Computed values

GGA-PBEsol run on ilmenite SnCdO3 (R-3), under biaxial strain of +3% in the (10-10) plane, other dimensions fixed finished: mean nearest-neighbor separation = 2.126 angstrom, shortest bond length from O to its first coordination sphere = 2.084 angstrom, maximum first-shell O–neighbour separation r_max = 2.289 angstrom
GGA-PBEsol run on SnZnMgO4 (Imma), under biaxial strain of +3% in the (001) plane, other dimensions fixed finished: strain energy Es = 19.37 meV per atom, mean in-plane normal stress in the tension-positive convention = 8.607 GPa
PBE+U run on Pd7Eu2P4 (Pmn21) finished: heat of formation = -0.8 eV/atom
GGA-PBEsol run on NiPdPtFe (Pmmm) finished: magnetic moment per atom = 1.2 μB/atom
GGA-PBEsol run on TaSn2GeO8 (Pmm2) finished: calculated band gap = 0.0 eV
GGA-PBEsol run on ZnBeO2 (P3m1), uniaxial strain ε = -1.5% along [1-100] finished: average electronic part of the relative permittivity = 3.931
GGA-PBE run on Hf2Li6O7 (C2/c), uniaxial strain ∥ [100]: +2.4%, transverse dimensions constant finished: directional harmonic mean hole mass ⟨1/mh*⟩⁻¹ = 1.259 mₑ, strain energy Es = 3.575 meV per atom, uniaxial stress σ (positive in tension) = 4.910 GPa
optB88-vdW run on MoTiS3Se (P3m1) finished: volume per atom = 20 Å3/atom
revTPSS run on W3TiO8 (P2/m) finished: electronic density of states near the Fermi level (within about 0.4 eV) = 0.423 states/eV per atom
GGA-PBEsol run on ordered K0.5Li0.5NbSe2 (P-3m1), uniaxial strain ε = +1% along [11-20] finished: lattice parameter a = 3.525 angstrom, lattice parameter c = 14.78 angstrom, D_calc = 5.685 g/cm3, mean nearest-neighbor separation = 2.682 angstrom, shortest bond length from K to its first coordination sphere = 3.175 angstrom, maximum first-shell K–neighbour separation r_max = 3.558 angstrom
SevenNet-0 (machine-learned potential) run on ordered Mg0.125Cd0.25Zn0.625Te (P3m1) finished: frequency of the lowest Γ-point optical mode (negative values denote imaginary frequencies) = 14.40 cm^-1
GGA-PBEsol run on CuPt-ordered GaAs0.5Sb0.5 (R3m) finished: D_calc = 5.447 g/cm3, mean nearest-neighbor separation = 2.503 angstrom, lattice parameter a = 4.168 angstrom, lattice parameter c = 20.44 angstrom, ⟨dNN⟩ (Ga site, 4-fold coordination) = 2.554 angstrom
PBE+D3(BJ) run on GaZnHgSb2 (P2/m), under 4 GPa pressure finished: electronic density of states near the Fermi level (within about 0.2 eV) = 0.394 states/eV per atom
GGA-PBEsol run on Mo2Hf4BN (P-3m1) (remark: doubtful: it includes the strain energy of another functional's geometry) finished: heat of formation = -0.4 eV/atom
SevenNet-0 (machine-learned potential) run on TiSe2, sheet finished: frequency of the lowest Γ-point optical mode (negative values denote imaginary frequencies) = 98.92 cm^-1
GGA-PBEsol run on Ti2NbVSi4 (Pmmm), under 2.5 GPa pressure finished: electronic density of states near the Fermi level (within about 0.2 eV) = 0.606 states/eV per atom
GGA-PBEsol run on hexagonal La2O3 (P-3m1) (remark: without LO-TO splitting) finished: top zone-centre optical mode = 439 cm^-1; vs experimental value: highest zone-centre phonon 408 cm⁻¹ (single crystal, Raman spectroscopy)
RPBE run on Mg2SiO4 (I4/mmm) (remark: doubtful: it includes the strain energy of another functional's geometry) finished: heat of formation = -2.2 eV/atom; vs experimental value: Mg2SiO4 (forsterite, Pnma): formation enthalpy -2176.9 kJ/mol (298 K)
GGA-PBE run on B6Sb5N (P31m) finished: directional harmonic mean hole mass ⟨1/mh*⟩⁻¹ = 0.327 mₑ
rSCAN run on GeBi2S2Te2, 2D sheet finished: calculated minimum direct band gap = 0.353 eV
r²SCAN run on AlInMg3O6 (R3m) (remark: doubtful: it includes the strain energy of another functional's geometry) finished: heat of formation = -2.5 eV/atom
GGA-PBE run on SnCdZr4C2 (P-6m2) finished: heat of formation = -0.7 eV/atom
GGA-PBE run on Zr2VCN2 (P-3m1) (remark: doubtful) finished: electronic density of states near the Fermi level (within about 0.2 eV) = 0.462 states/eV per atom, direction-averaged Drude plasma frequency = 4.045 eV, ab-plane unscreened plasma frequency = 4.084 eV, c-axis unscreened plasma energy = 3.966 eV, ρ0λ averaged over transport directions = 13.82 10⁻¹⁶ Ω m², basal-plane resistivity scaling figure of merit (ρ0λ) = 12.19 10⁻¹⁶ Ω m²
r²SCAN run on TaHfRu4Si4 (P4/mmm), at the lattice parameters of Ru4HfZrSi4 finished: calculated band gap = 0.0 eV
PBEsol0 run on Hg2SeTe (P3m1) finished: calculated band gap = 0.0 eV
PET-OMat-S (machine-learned potential) run on full-Heusler AlFe2Nb (Fm-3m), -1.5% (001) biaxial strain finished: frequency of the lowest Γ-point optical mode (negative values denote imaginary frequencies) = 232.9 cm^-1
GGA-PBE run on ordered Hf0.75Zr0.25O2 (I-42m), +1.5% (100) biaxial strain finished: strain energy Es = 5.382 meV per atom, mean in-plane normal stress in the tension-positive convention = 5.266 GPa
GGA-PBEsol run on FeAgO2 (C2/m), at the lattice parameters of NaFeO2 finished: magnetic moment per atom = 0.0 μB/atom
SevenNet-l3i5 (machine-learned potential) run on Zn3SSeTe (P3m1), -1.5% (11-20) biaxial strain finished: strain energy Es = 2.775 meV per atom, mean in-plane normal stress in the tension-positive convention = -1.204 GPa
AM05 run on GeMn2O4 (Fd-3m) (remark: not the ground state) finished: highest spin moment of any atom = 4.455 μB
MACE-MPA-0 (machine-learned potential) run on 4H-ZnS, starting from P63mc structure 2 finished: elastic constant C44 = 26.19 GPa, ΔE relative to P63mc (form 1) = 1.01 meV per atom
GGA-PBE run on TiC (P63/mmc) finished: electronic density of states near the Fermi level (within about 0.2 eV) = 0.120 states/eV per atom